Compound, Space group, System, Method, Result, measured
orthorhombic Rb2PtSe2, #71, (100) plane strained biaxially by +1.2%, HSE06, "theoretical smallest direct gap 2.646 eV; energy relative to the unstrained cell 1.332 meV/atom; mean in-plane stress, positive in tension 0.613 GPa", -
Ta2O5, Pmmn, +3% uniaxial strain along [010], MN15, theoretical smallest direct gap 6.000 eV, "unstrained Ta2O5 (Amm2): band gap 4.0 eV (powder, diffuse reflectance)"
monoclinic Al2STeSe, #9, -, MACE-MPA-0 (machine-learned potential), volume 27.4 Å³ per atom, -
trigonal CdHgZn6S8, #156, -, PBEsol, formation energy -0.70 eV per atom, -